Relaxed structures from a DFT study of Bi on S's site in CdS (F-43m)

They can include metastable forms and reference structures, such as a clean host or a free molecule. Learned potentials proposed many of the starting structures, and made any amorphous part.

A periodic cell (BiCd27S26, net moment 1 μB), relaxed in HSE06 with forces of up to 0.10 eV/Å left:
54
Lattice="-8.8163 0 8.8163 0 8.8163 8.8163 -8.8163 8.8163 0" pbc="T T T"
Cd -2.928 0.01 2.917
Cd -2.953 5.873 2.95
Cd -5.758 8.685 3.07
S -4.397 4.373 4.412
S -10.259 10.296 4.385
S -7.363 7.288 4.45
Cd -5.892 0.01 5.882
Cd -11.752 5.884 5.877
Cd -5.855 5.872 5.857
Cd -8.798 8.825 5.872
Cd -2.938 8.783 5.875
Cd -11.755 11.719 5.874
Cd -5.851 11.737 5.89
Cd -8.836 14.687 5.893
S -7.396 4.466 7.282
S -4.405 7.316 7.348
S -10.3 7.379 7.335
S -10.291 13.186 7.34
S -13.246 10.298 7.371
S -7.338 10.276 7.354
Cd -5.755 3.228 8.686
Cd -0.121 8.682 8.676
Cd -8.83 5.92 8.799
Cd -11.761 8.827 8.835
Cd -5.869 8.806 8.811
Cd -2.943 11.736 8.795
Cd -8.807 11.752 8.823
Cd -11.736 14.687 8.798
Cd -5.873 14.688 8.815
S -10.339 4.46 10.236
S -13.186 7.295 10.273
S -7.342 7.338 10.287
Bi -16.166 10.255 10.279
S -10.277 10.276 10.294
S -4.409 10.277 10.279
S -7.343 13.216 10.286
S -13.163 13.276 10.337
S -10.319 16.111 10.296
Cd -5.881 11.753 11.746
Cd -5.856 5.922 11.773
Cd -8.816 8.807 11.761
Cd -11.743 11.737 11.777
Cd -8.818 14.689 11.753
Cd -8.932 3.225 11.885
S -10.283 7.316 13.221
S -7.347 10.279 13.219
S -10.287 13.22 13.23
S -13.201 16.198 13.24
S -13.173 10.275 13.274
S -16.105 13.281 13.289
Cd -8.835 11.736 14.682
S -10.333 10.276 16.11
S -16.141 16.103 16.118
S -13.213 13.22 16.162

A periodic cell (BiCd27S26, charge -1), relaxed in HSE06 with forces of up to 0.12 eV/Å left:
54
Lattice="-8.8163 0 8.8163 0 8.8163 8.8163 -8.8163 8.8163 0" pbc="T T T"
Cd -5.875 2.946 2.939
Cd -8.82 5.887 2.943
Cd -11.746 8.818 2.941
Cd -0.099 3.038 3.04
Cd -5.799 8.73 3.012
S -4.407 4.411 4.405
S -7.36 7.298 4.45
S -10.338 10.267 4.464
Cd -8.813 2.939 5.895
Cd -2.935 2.966 5.873
Cd -11.754 5.876 5.877
Cd -5.868 5.892 5.871
Cd -14.69 8.819 5.885
Cd -8.817 8.818 5.868
S -7.347 4.457 7.292
S -4.403 7.347 7.343
S -13.162 10.267 7.288
S -7.345 10.282 7.349
S -10.281 13.226 7.347
S -10.279 7.337 7.35
Cd -5.766 3.041 8.709
Cd -0.08 8.728 8.737
Cd -11.736 2.94 8.817
Cd -14.688 5.888 8.81
Cd -8.811 5.863 8.818
Cd -2.932 5.893 8.804
Cd -11.762 8.818 8.812
Cd -5.873 8.82 8.814
Cd -8.815 11.763 8.815
S -10.337 4.457 10.281
S -13.177 7.298 10.268
S -7.343 7.343 10.286
Bi -16.158 10.309 10.278
S -10.282 10.282 10.284
S -4.407 10.282 10.288
S -7.343 13.221 10.286
S -13.164 13.276 10.291
S -10.328 16.113 10.304
Cd -11.757 5.892 11.762
Cd -8.816 8.821 11.756
Cd -11.77 11.757 11.755
Cd -14.693 14.682 11.752
S -10.286 7.348 13.227
S -7.341 10.282 13.223
S -10.282 13.209 13.227
S -13.224 16.155 13.223
S -13.183 10.286 13.263
S -16.154 13.275 13.28
Cd -8.822 5.894 14.696
Cd -11.754 8.828 14.692
Cd -14.692 11.757 14.677
S -10.324 10.286 16.123
S -16.143 16.115 16.119
S -13.221 13.209 16.166

A periodic cell (BiCd27S26, charge +3, net moment 2 μB), relaxed in HSE06 with forces of up to 0.27 eV/Å left:
54
Lattice="-8.8163 0 8.8163 0 8.8163 8.8163 -8.8163 8.8163 0" pbc="T T T"
Cd -5.894 5.875 0.033
Bi -8.158 9.89 2.308
Cd -5.518 8.524 3.361
S -9.941 10.236 4.083
S -4.386 4.419 4.349
S -7.356 7.26 4.455
Cd -5.88 0.068 5.823
Cd -2.973 3.146 5.932
Cd -5.849 5.822 5.914
Cd -11.75 5.903 5.883
Cd -2.937 8.831 5.901
Cd -8.738 8.802 5.954
Cd -5.869 11.773 5.973
S -4.381 7.306 7.349
S -10.298 7.41 7.315
S -13.133 10.307 7.271
S -10.206 13.235 7.347
S -7.385 4.393 7.36
S -7.319 10.278 7.369
Cd -5.551 3.247 8.508
Cd -0.395 8.522 8.479
Cd -8.79 6.006 8.763
Cd -5.851 8.796 8.808
Cd -11.691 8.885 8.833
Cd -8.78 11.738 8.838
Cd -3.017 11.774 8.817
Cd -11.77 14.634 8.815
S -10.408 4.595 10.17
S -13.269 7.451 10.244
S -7.334 7.365 10.288
S -10.256 10.303 10.303
S -4.405 10.278 10.274
S -13.22 13.206 10.347
S -7.324 13.209 10.282
S -10.306 16.073 10.316
Cd -11.818 6.024 11.738
Cd -5.814 6.006 11.743
Cd -2.994 8.799 11.691
Cd -5.877 11.738 11.733
Cd -8.804 8.83 11.755
Cd -11.687 11.757 11.77
Cd -8.792 14.6 11.756
Cd -9.052 3.852 12.002
S -10.281 7.368 13.24
S -7.347 10.304 13.207
S -10.29 13.239 13.25
S -13.178 16.226 13.249
S -13.187 10.361 13.296
S -16.034 13.406 13.36
Cd -8.809 11.759 14.643
Cd -8.782 6.019 14.772
S -10.328 10.361 16.151
S -13.228 13.284 16.181
S -16.102 16.262 16.221

A periodic cell (BiCd27S26, charge +2, net moment 1 μB), relaxed in HSE06 with forces of up to 0.15 eV/Å left:
54
Lattice="-8.8163 0 8.8163 0 8.8163 8.8163 -8.8163 8.8163 0" pbc="T T T"
Cd -2.896 5.788 3.018
Cd -5.585 8.479 3.166
Cd -8.888 11.979 3.871
S -7.412 7.33 4.34
S -4.389 4.313 4.368
S -10.364 10.184 4.576
Cd -5.891 5.856 5.755
Cd -5.904 0.02 5.902
Cd -11.746 5.879 5.875
Cd -8.793 8.735 5.98
Cd -11.839 11.721 5.981
Cd -5.798 11.739 5.995
Cd -0.031 6.027 6.054
S -7.365 4.399 7.225
S -4.441 7.311 7.236
S -7.335 10.262 7.349
S -10.304 13.21 7.344
S -10.273 7.269 7.416
S -13.271 10.253 7.469
Cd -5.603 3.325 8.618
Cd -0.291 8.809 8.615
Cd -8.746 5.838 8.81
Cd -2.938 5.944 8.751
Cd -11.694 8.806 8.849
Cd -5.86 8.771 8.776
Cd -8.819 11.745 8.797
Cd -2.931 11.659 8.761
Cd -5.906 14.649 8.817
Bi -8.002 2.17 10.097
S -9.922 3.978 10.247
S -4.404 10.243 10.245
S -13.121 7.21 10.279
S -7.325 7.31 10.266
S -10.257 10.271 10.291
S -7.355 13.188 10.272
S -13.152 13.338 10.336
S -10.33 16.173 10.263
Cd -8.778 8.799 11.72
Cd -2.977 8.811 11.738
Cd -5.893 11.698 11.694
Cd -11.702 11.772 11.712
Cd -8.864 14.663 11.661
Cd -5.849 5.962 11.786
S -13.294 10.345 13.12
S -10.251 7.29 13.177
S -7.331 10.247 13.198
S -10.296 13.247 13.194
S -13.208 16.204 13.286
S -16.004 13.449 13.522
Cd -11.853 8.772 14.518
Cd -8.84 11.724 14.58
S -10.44 10.28 15.913
S -13.159 13.234 16.225
S -16.152 16.25 16.288

A periodic cell (BiCd27S26, charge +5), relaxed in DD-RSH-CAM:
54
Lattice="-8.8163 0 8.8163 0 8.8163 8.8163 -8.8163 8.8163 0" pbc="T T T"
Cd -3.011 5.8 2.817
Cd -0.655 3.322 3.313
Cd -5.485 8.169 3.325
S -4.411 4.386 4.401
S -7.45 7.329 4.418
S -10.291 10.181 4.433
Cd -2.997 2.833 5.821
Cd -5.995 5.801 5.8
Cd -11.722 5.908 5.91
Cd -0.207 5.99 5.98
Cd -2.855 8.607 5.961
Cd -8.798 8.829 5.97
Cd -5.871 11.792 6.193
S -7.466 4.413 7.321
S -4.517 7.287 7.294
S -13.205 10.182 7.341
S -10.325 13.127 7.309
S -10.273 7.358 7.356
S -7.35 10.267 7.394
Cd -5.504 3.325 8.163
Cd -0.311 8.526 8.509
Cd -2.836 5.989 8.613
Cd -8.81 5.968 8.818
Cd -11.662 8.828 8.828
Cd -5.865 8.837 8.844
Cd -3.004 11.699 8.812
Cd -8.792 11.765 8.84
Cd -5.932 14.642 8.823
S -10.305 4.411 10.165
S -13.21 7.326 10.177
S -7.36 7.377 10.271
S -10.24 10.267 10.278
S -4.416 10.273 10.291
S -7.341 13.199 10.291
S -10.336 16.105 10.284
S -13.373 13.071 10.406
Bi -15.036 11.43 11.414
Cd -2.985 8.823 11.719
Cd -5.883 11.739 11.749
Cd -8.808 14.642 11.702
Cd -5.853 6.202 11.783
Cd -8.791 8.836 11.764
Cd -11.439 11.793 11.758
S -10.34 7.288 13.113
S -13.388 10.421 13.059
S -16.044 13.07 13.078
S -7.343 10.272 13.213
S -10.248 13.276 13.275
S -13.165 16.198 13.287
Cd -5.92 8.823 14.65
Cd -8.821 11.698 14.626
S -10.361 10.274 16.087
S -16.169 16.105 16.114
S -13.173 13.276 16.202

A periodic cell (BiCd27S26, charge +4, net moment 1 μB), relaxed in DD-RSH-CAM:
54
Lattice="-8.8163 0 8.8163 0 8.8163 8.8163 -8.8163 8.8163 0" pbc="T T T"
Cd -3.052 5.94 3.145
Cd -5.618 8.466 3.232
Cd -9.081 12.121 3.623
S -10.268 10.189 4.449
S -4.378 4.27 4.451
S -7.36 7.237 4.49
Cd -5.7 5.912 5.812
Cd -3.026 8.746 5.795
Cd -11.693 11.653 5.949
Cd -8.769 8.793 5.959
Cd -5.856 11.705 5.966
Cd -8.755 14.703 5.987
S -10.326 7.342 7.333
S -4.374 7.285 7.403
S -13.209 10.2 7.377
S -7.336 10.261 7.379
S -10.279 13.206 7.37
S -7.432 4.191 7.514
Cd -0.405 8.411 8.401
Cd -13.986 12.157 8.556
Cd -3.121 11.671 8.741
Cd -8.822 6.103 8.812
Cd -5.875 8.806 8.817
Cd -8.818 11.724 8.83
Cd -11.706 8.799 8.881
Cd -5.902 14.616 8.855
Cd -11.635 14.73 8.894
Bi -8.221 2.598 9.357
S -10.076 4.149 10.18
S -13.181 7.249 10.288
S -7.333 7.356 10.307
S -10.278 10.264 10.307
S -4.427 10.256 10.295
S -7.356 13.178 10.292
S -13.095 13.341 10.435
S -10.22 16.208 10.375
Cd -2.991 8.828 11.75
Cd -5.909 11.723 11.728
Cd -8.786 14.623 11.747
Cd -5.867 5.985 11.786
Cd -8.832 8.806 11.754
Cd -11.688 11.711 11.787
S -13.264 10.288 13.198
S -7.348 10.253 13.202
S -10.307 13.253 13.226
S -10.237 7.281 13.259
S -16.028 13.312 13.349
S -13.206 16.197 13.254
Cd -8.895 11.682 14.497
Cd -5.897 8.83 14.646
Cd -11.784 14.697 14.683
S -10.383 10.278 16.058
S -13.229 13.244 16.162
S -16.083 16.182 16.211

A periodic cell (BiCd27S26, charge +3), relaxed in DD-RSH-CAM:
54
Lattice="-8.8163 0 8.8163 0 8.8163 8.8163 -8.8163 8.8163 0" pbc="T T T"
Cd -8.873 8.742 0.177
Bi -7.797 9.738 2.725
Cd -5.045 8.523 3.517
S -10.007 10.213 4.048
S -7.447 7.51 4.112
S -4.428 4.455 4.243
Cd -5.846 5.906 5.772
Cd -3.081 3.138 5.88
Cd -8.845 8.841 5.983
Cd -5.88 11.784 5.96
S -7.401 4.528 7.199
S -13.2 10.305 7.242
S -4.427 7.338 7.267
S -10.333 7.38 7.314
S -7.349 10.278 7.333
S -10.277 13.207 7.277
Cd -5.66 3.272 8.411
Cd -3.062 5.764 8.745
Cd -8.79 6.006 8.773
Cd -5.873 8.81 8.784
Cd -11.722 8.909 8.796
Cd -8.836 11.738 8.79
Cd -2.974 11.75 8.792
Cd -5.923 14.688 8.816
S -10.28 4.483 10.191
S -13.257 7.441 10.233
S -4.423 10.286 10.238
S -7.369 13.199 10.238
S -10.453 15.995 10.22
S -7.34 7.379 10.275
S -10.285 10.303 10.289
S -13.324 13.14 10.31
Cd -11.742 5.966 11.615
Cd -3.02 8.745 11.617
Cd -8.94 14.57 11.622
Cd -5.856 5.975 11.733
Cd -8.828 8.824 11.748
Cd -5.936 11.71 11.682
Cd -11.712 11.78 11.748
Cd -9.166 3.785 12.228
S -10.3 7.336 13.22
S -7.369 10.291 13.198
S -10.3 13.243 13.245
S -13.208 16.207 13.225
S -16.057 13.439 13.412
S -12.96 10.407 13.513
Cd -5.924 8.827 14.631
Cd -8.846 11.731 14.64
Cd -11.795 14.703 14.676
Cd -8.8 6.078 14.852
Cd -11.514 8.818 14.911
S -13.218 13.271 16.202
S -10.131 10.333 16.324
S -16.129 16.298 16.277

A periodic cell (BiCd27S26, charge +2, net moment 3 μB), relaxed in DD-RSH-CAM:
54
Lattice="-8.8163 0 8.8163 0 8.8163 8.8163 -8.8163 8.8163 0" pbc="T T T"
Cd -5.874 2.94 2.94
Cd -0.338 3.277 3.275
Cd -5.547 8.492 3.263
S -4.403 4.41 4.409
S -7.387 7.327 4.423
S -10.307 10.242 4.434
Cd -2.936 2.956 5.877
Cd -11.752 5.883 5.877
Cd -5.871 5.891 5.872
Cd -8.806 8.828 5.932
Cd -5.885 11.75 5.931
S -7.381 4.429 7.32
S -10.285 7.338 7.343
S -4.398 7.343 7.341
S -13.197 10.242 7.322
S -10.282 13.225 7.346
S -7.343 10.278 7.364
Cd -5.534 3.28 8.477
Cd -0.329 8.486 8.484
Cd -8.806 5.93 8.822
Cd -2.931 5.888 8.811
Cd -11.697 8.829 8.821
Cd -5.875 8.816 8.817
Cd -8.813 11.754 8.816
Cd -2.991 11.75 8.824
Cd -5.886 14.639 8.823
S -10.311 4.429 10.246
S -13.206 7.326 10.239
S -7.344 7.353 10.286
Bi -16.166 10.318 10.278
S -10.266 10.278 10.287
S -4.42 10.28 10.287
S -13.193 13.245 10.326
S -7.343 13.201 10.286
S -10.298 16.14 10.331
Cd -5.883 5.93 11.748
Cd -2.992 8.827 11.748
Cd -11.697 11.75 11.746
Cd -8.803 14.64 11.746
Cd -11.758 5.89 11.757
Cd -8.813 8.815 11.754
S -10.289 7.343 13.231
S -13.204 10.328 13.242
S -7.344 10.28 13.209
S -10.286 13.225 13.229
S -13.218 16.153 13.228
S -16.122 13.242 13.25
Cd -5.883 8.827 14.637
Cd -8.804 11.751 14.64
Cd -8.819 5.886 14.694
Cd -11.754 8.829 14.692
S -10.301 10.328 16.144
S -16.117 16.139 16.145
S -13.218 13.224 16.158

A periodic cell (BiCd27S26, charge +1, net moment 2 μB), relaxed in DD-RSH-CAM:
54
Lattice="-8.8163 0 8.8163 0 8.8163 8.8163 -8.8163 8.8163 0" pbc="T T T"
Cd -5.893 5.883 0.026
Cd -8.786 5.883 2.92
Cd -2.962 5.873 2.939
Cd -0.271 3.213 3.202
Cd -5.65 8.737 3.175
S -4.398 4.373 4.413
S -7.338 7.331 4.424
S -10.296 10.233 4.426
Cd -11.752 5.89 5.877
Cd -5.869 5.872 5.852
Cd -2.939 8.731 5.872
Cd -8.783 8.803 5.906
Cd -11.749 11.739 5.881
Cd -5.858 11.753 5.925
Cd -8.808 14.682 5.901
S -7.387 4.432 7.304
S -10.285 7.351 7.348
S -13.206 10.234 7.333
S -10.281 13.193 7.349
S -4.407 7.296 7.36
S -7.335 10.275 7.356
Cd -5.62 3.215 8.536
Cd -0.247 8.725 8.553
Cd -8.812 5.918 8.818
Cd -11.729 8.805 8.849
Cd -5.866 8.809 8.808
Cd -8.805 11.741 8.824
Cd -2.986 11.759 8.799
Cd -11.726 14.683 8.824
S -10.319 4.427 10.245
S -13.214 7.335 10.296
S -7.344 7.35 10.285
Bi -16.157 10.233 10.288
S -10.274 10.276 10.294
S -4.41 10.276 10.278
S -13.195 13.231 10.321
S -7.342 13.206 10.287
S -10.282 16.156 10.281
Cd -5.881 5.914 11.748
Cd -2.962 8.807 11.727
Cd -5.88 11.744 11.748
Cd -8.821 8.81 11.761
Cd -11.708 11.753 11.771
S -10.269 7.296 13.22
S -7.351 10.276 13.217
S -10.275 13.264 13.207
S -13.221 16.161 13.221
S -13.123 10.331 13.325
S -16.121 13.233 13.255
Cd -8.83 11.761 14.638
Cd -5.9 8.807 14.662
S -10.387 10.339 16.055
S -13.235 13.263 16.173
S -16.16 16.152 16.156

A periodic cell (BiCd27S26, net moment 1 μB), relaxed in DD-RSH-CAM with forces of up to 0.15 eV/Å left:
54
Lattice="-8.8163 0 8.8163 0 8.8163 8.8163 -8.8163 8.8163 0" pbc="T T T"
Cd -2.929 0.011 2.917
Cd -2.954 5.872 2.951
Cd -5.749 8.675 3.08
S -4.396 4.372 4.413
S -10.257 10.297 4.383
S -7.366 7.287 4.452
Cd -5.891 0.011 5.881
Cd -11.752 5.884 5.877
Cd -5.854 5.872 5.856
Cd -8.799 8.826 5.873
Cd -2.938 8.781 5.875
Cd -11.755 11.716 5.874
Cd -5.852 11.737 5.891
Cd -8.837 14.686 5.894
S -7.398 4.47 7.278
S -4.406 7.316 7.348
S -10.301 7.38 7.334
S -10.292 13.185 7.339
S -13.247 10.298 7.372
S -7.338 10.277 7.354
Cd -5.751 3.236 8.681
Cd -0.13 8.672 8.666
Cd -8.83 5.92 8.799
Cd -11.761 8.828 8.835
Cd -5.869 8.806 8.812
Cd -2.944 11.735 8.795
Cd -8.807 11.752 8.823
Cd -11.735 14.687 8.797
Cd -5.873 14.686 8.815
S -10.342 4.463 10.234
S -13.185 7.294 10.271
S -7.342 7.339 10.287
Bi -16.166 10.25 10.279
S -10.276 10.277 10.294
S -4.41 10.278 10.279
S -7.344 13.216 10.286
S -13.16 13.28 10.338
S -10.321 16.11 10.298
Cd -5.88 11.753 11.746
Cd -5.855 5.922 11.773
Cd -8.816 8.807 11.761
Cd -11.742 11.737 11.777
Cd -8.818 14.687 11.753
Cd -8.937 3.234 11.89
S -10.283 7.316 13.221
S -7.347 10.279 13.218
S -10.287 13.221 13.23
S -13.201 16.199 13.241
S -13.17 10.277 13.277
S -16.103 13.284 13.292
Cd -8.834 11.736 14.681
S -10.336 10.278 16.107
S -16.139 16.102 16.116
S -13.213 13.22 16.161

A periodic cell (BiCd27S26, charge -1), relaxed in DD-RSH-CAM:
54
Lattice="-8.8163 0 8.8163 0 8.8163 8.8163 -8.8163 8.8163 0" pbc="T T T"
Cd -5.877 2.944 2.937
Cd -8.821 5.883 2.946
Cd -11.75 8.816 2.944
Cd -0.103 3.044 3.046
Cd -5.79 8.719 3.022
S -4.407 4.412 4.406
S -7.362 7.302 4.451
S -10.336 10.265 4.463
Cd -8.815 2.942 5.888
Cd -2.932 2.967 5.873
Cd -11.752 5.88 5.879
Cd -5.871 5.89 5.875
Cd -14.687 8.817 5.88
Cd -8.819 8.816 5.874
S -7.353 4.454 7.298
S -4.402 7.349 7.343
S -13.161 10.267 7.287
S -7.346 10.281 7.347
S -10.278 13.228 7.348
S -10.279 7.336 7.35
Cd -5.759 3.048 8.703
Cd -0.087 8.72 8.731
Cd -11.742 2.943 8.815
Cd -14.686 5.885 8.809
Cd -8.813 5.87 8.817
Cd -2.936 5.887 8.807
Cd -11.756 8.817 8.81
Cd -5.875 8.819 8.813
Cd -8.815 11.759 8.815
S -10.33 4.453 10.277
S -13.176 7.3 10.267
S -7.344 7.344 10.285
Bi -16.158 10.321 10.279
S -10.283 10.282 10.284
S -4.405 10.28 10.287
S -7.346 13.223 10.285
S -13.169 13.273 10.298
S -10.33 16.113 10.304
Cd -11.752 5.889 11.759
Cd -8.817 8.82 11.754
Cd -11.765 11.756 11.756
Cd -14.694 14.687 11.753
S -10.286 7.349 13.228
S -7.343 10.281 13.224
S -10.286 13.212 13.228
S -13.224 16.152 13.223
S -13.189 10.291 13.258
S -16.148 13.271 13.275
Cd -8.819 5.888 14.691
Cd -11.755 8.83 14.69
Cd -14.691 11.758 14.683
S -10.318 10.289 16.128
S -16.143 16.116 16.119
S -13.219 13.214 16.161

A periodic cell (BiCd27S26, charge +3, net moment 2 μB), relaxed in DD-RSH-CAM:
54
Lattice="-8.8163 0 8.8163 0 8.8163 8.8163 -8.8163 8.8163 0" pbc="T T T"
Cd -5.892 5.875 0.031
Bi -8.148 9.895 2.298
Cd -5.511 8.524 3.36
S -9.949 10.245 4.091
S -4.383 4.425 4.344
S -7.359 7.264 4.452
Cd -5.879 0.067 5.823
Cd -2.976 3.144 5.934
Cd -5.854 5.817 5.916
Cd -11.75 5.898 5.883
Cd -2.936 8.835 5.899
Cd -8.737 8.797 5.963
Cd -5.864 11.775 5.975
S -4.38 7.306 7.345
S -10.303 7.407 7.315
S -13.133 10.301 7.271
S -10.203 13.24 7.344
S -7.389 4.39 7.363
S -7.317 10.281 7.368
Cd -5.56 3.232 8.518
Cd -0.394 8.523 8.473
Cd -8.79 6.006 8.761
Cd -5.851 8.794 8.808
Cd -11.689 8.884 8.833
Cd -8.781 11.738 8.839
Cd -3.018 11.775 8.813
Cd -11.773 14.63 8.818
S -10.41 4.595 10.162
S -13.272 7.455 10.235
S -7.334 7.363 10.289
S -10.255 10.302 10.306
S -4.406 10.282 10.273
S -13.223 13.203 10.35
S -7.322 13.209 10.281
S -10.305 16.077 10.32
Cd -11.82 6.027 11.725
Cd -5.811 6.005 11.745
Cd -3.003 8.795 11.69
Cd -5.878 11.738 11.735
Cd -8.805 8.826 11.758
Cd -11.687 11.756 11.771
Cd -8.794 14.594 11.757
Cd -9.057 3.862 12.006
S -10.283 7.361 13.241
S -7.349 10.303 13.207
S -13.187 10.366 13.296
S -10.292 13.238 13.251
S -13.177 16.223 13.255
S -16.027 13.406 13.362
Cd -8.81 11.757 14.643
Cd -8.77 6.022 14.774
S -10.329 10.366 16.149
S -13.227 13.288 16.181
S -16.093 16.267 16.225

A periodic cell (BiCd27S26, charge +2, net moment 1 μB), relaxed in DD-RSH-CAM:
54
Lattice="-8.8163 0 8.8163 0 8.8163 8.8163 -8.8163 8.8163 0" pbc="T T T"
Cd -2.899 5.787 3.015
Cd -5.595 8.487 3.154
Cd -8.889 11.986 3.879
S -7.416 7.331 4.338
S -4.389 4.308 4.37
S -10.364 10.181 4.572
Cd -5.896 5.855 5.751
Cd -5.902 0.019 5.9
Cd -11.746 5.879 5.873
Cd -8.795 8.734 5.979
Cd -11.842 11.709 5.983
Cd -5.792 11.74 5.995
Cd -8.837 14.849 6.059
S -7.366 4.397 7.226
S -4.443 7.308 7.235
S -7.334 10.263 7.346
S -10.304 13.21 7.336
S -10.275 7.268 7.414
S -13.276 10.245 7.473
Cd -5.599 3.321 8.624
Cd -0.296 8.805 8.613
Cd -8.743 5.842 8.808
Cd -2.935 5.942 8.752
Cd -11.693 8.804 8.849
Cd -5.859 8.772 8.775
Cd -8.82 11.745 8.794
Cd -2.939 11.655 8.759
Cd -5.905 14.648 8.819
Bi -7.997 2.163 10.108
S -4.404 10.243 10.248
S -9.929 3.981 10.254
S -13.121 7.212 10.275
S -7.324 7.312 10.268
S -10.257 10.273 10.289
S -7.356 13.188 10.27
S -13.146 13.341 10.34
S -10.328 16.172 10.265
Cd -8.78 8.801 11.72
Cd -2.974 8.809 11.738
Cd -5.895 11.698 11.694
Cd -11.703 11.772 11.713
Cd -8.863 14.661 11.661
Cd -5.846 5.962 11.788
S -13.296 10.347 13.117
S -10.248 7.287 13.177
S -7.329 10.247 13.198
S -10.296 13.249 13.193
S -13.205 16.205 13.286
S -15.996 13.456 13.528
Cd -11.857 8.77 14.514
Cd -8.841 11.724 14.575
S -10.445 10.281 15.907
S -13.157 13.239 16.225
S -16.145 16.259 16.297

A periodic cell (BiCd27S26, net moment 1 μB), relaxed in HSE06 with forces of up to 0.11 eV/Å left:
54
Lattice="-8.8163 0 8.8163 0 8.8163 8.8163 -8.8163 8.8163 0" pbc="T T T"
Cd -2.927 2.936 0.014
Cd -5.851 5.852 0.009
Cd -2.91 0.019 2.926
Cd -5.868 2.95 2.947
Cd -2.944 5.886 2.986
Cd -5.751 8.682 3.072
S -4.408 4.395 4.444
S -10.285 10.307 4.42
S -7.369 7.29 4.461
Cd -5.866 5.893 5.897
Cd -0.035 5.874 5.897
Cd -8.818 8.827 5.876
Cd -2.948 8.805 5.899
Cd -5.871 11.744 5.887
Cd -11.747 11.754 5.894
S -7.421 4.453 7.295
S -10.303 7.354 7.334
S -13.219 10.253 7.335
S -4.405 7.332 7.381
S -7.351 10.28 7.353
S -10.303 13.217 7.375
Cd -5.775 3.131 8.59
Cd -8.846 5.917 8.831
Cd -11.755 8.802 8.841
Cd -5.879 8.832 8.823
Cd -8.813 11.758 8.821
Cd -11.765 14.691 8.858
S -10.341 4.47 10.281
S -13.176 7.283 10.286
S -7.35 7.353 10.29
Bi -16.197 10.227 10.324
S -10.284 10.275 10.287
S -4.403 10.284 10.295
S -13.24 13.209 10.302
S -7.341 13.211 10.29
S -10.28 16.149 10.275
Cd -8.815 14.69 11.75
Cd -5.887 5.898 11.76
Cd -8.821 8.822 11.765
Cd -11.774 11.721 11.758
Cd -8.889 3.173 11.877
S -10.283 7.348 13.248
S -7.339 10.279 13.225
S -10.307 13.214 13.193
S -13.189 16.155 13.197
S -13.182 10.274 13.287
S -16.119 13.296 13.312
Cd -5.866 8.794 14.655
Cd -8.848 11.745 14.658
Cd -11.758 14.681 14.691
S -10.326 10.289 16.121
S -16.101 16.074 16.094
S -13.207 13.201 16.165
Cd -8.874 8.687 17.415

A periodic cell (BiCd27S26, net moment 1 μB), relaxed in DD-RSH-CAM:
54
Lattice="-8.8163 0 8.8163 0 8.8163 8.8163 -8.8163 8.8163 0" pbc="T T T"
Cd -2.937 2.939 0.006
Cd -2.911 0.018 2.913
Cd -5.87 2.95 2.947
Cd -8.812 5.897 2.92
Cd -2.949 5.87 2.998
Cd -5.716 8.679 3.072
S -10.279 10.3 4.41
S -4.414 4.385 4.453
S -7.359 7.298 4.455
Cd -5.886 5.879 5.897
Cd -0.043 5.869 5.912
Cd -8.807 8.83 5.878
Cd -2.952 8.799 5.907
Cd -11.751 11.728 5.893
Cd -5.871 11.749 5.899
S -7.419 4.433 7.304
S -10.291 7.35 7.323
S -13.223 10.237 7.339
S -4.422 7.324 7.374
S -7.348 10.28 7.363
S -10.307 13.195 7.375
Cd -5.744 3.135 8.598
Cd -14.677 5.87 8.822
Cd -8.847 5.902 8.825
Cd -11.741 8.792 8.836
Cd -5.88 8.823 8.832
Cd -8.807 11.757 8.837
Cd -11.76 14.693 8.842
S -10.351 4.47 10.276
S -13.162 7.275 10.286
S -7.355 7.338 10.288
Bi -16.195 10.253 10.348
S -10.282 10.269 10.29
S -4.408 10.288 10.292
S -13.226 13.215 10.301
S -7.336 13.222 10.293
S -10.285 16.155 10.259
Cd -5.889 5.888 11.76
Cd -8.824 8.804 11.768
Cd -11.759 11.727 11.762
Cd -8.905 3.19 11.877
S -7.344 10.276 13.214
S -10.29 13.23 13.192
S -13.194 16.166 13.193
S -10.29 7.338 13.251
S -13.176 10.289 13.292
S -16.126 13.297 13.317
Cd -5.88 8.788 14.648
Cd -8.851 11.743 14.646
Cd -11.759 14.686 14.681
S -10.334 10.306 16.114
S -16.116 16.085 16.098
S -13.209 13.218 16.165
Cd -8.877 8.721 17.426

A periodic cell (BiCd27S26, charge +4, atomic moments summing to 0.7 μB), relaxed in r2SCAN:
54
Lattice="-8.8163 0 8.8163 0 8.8163 8.8163 -8.8163 8.8163 0" pbc="T T T"
Cd -2.887 5.737 2.871
Cd -0.297 3.336 3.33
Cd -5.42 8.069 3.269
S -10.217 10.204 4.329
S -4.418 4.391 4.402
S -7.447 7.333 4.369
Cd -2.885 2.88 5.742
Cd -6.018 5.813 5.794
Cd -11.767 5.915 5.888
Cd -2.975 8.667 5.914
Cd -8.816 8.85 5.931
Cd -0.085 6.005 5.994
Cd -5.981 11.859 6.081
S -13.1 10.152 7.215
S -7.461 4.376 7.315
S -10.252 7.322 7.313
S -4.574 7.303 7.299
S -10.358 13.188 7.334
S -7.376 10.278 7.381
Cd -5.433 3.284 8.041
Cd -0.438 8.533 8.498
Cd -2.948 5.964 8.648
Cd -8.83 5.939 8.828
Cd -11.645 8.812 8.791
Cd -3.02 11.74 8.83
Cd -8.846 11.78 8.815
Cd -5.927 14.637 8.795
Cd -5.923 8.851 8.856
S -10.218 4.317 10.201
S -13.089 7.212 10.154
S -7.374 7.349 10.281
S -10.268 10.262 10.279
S -4.438 10.283 10.281
S -7.358 13.2 10.271
S -10.405 16.086 10.296
S -13.448 13.029 10.362
Bi -14.994 11.079 11.075
Cd -3.02 8.85 11.729
Cd -11.542 11.785 11.742
Cd -5.903 11.757 11.744
Cd -8.843 14.636 11.684
Cd -5.965 6.054 11.838
Cd -8.834 8.809 11.764
S -13.47 10.397 13.043
S -10.361 7.318 13.185
S -7.357 10.264 13.196
S -10.289 13.258 13.248
S -13.194 16.164 13.23
S -16.158 13.367 13.377
Cd -5.923 8.8 14.612
Cd -8.846 11.698 14.604
S -10.427 10.301 16.056
S -13.191 13.247 16.169
S -16.153 16.233 16.233
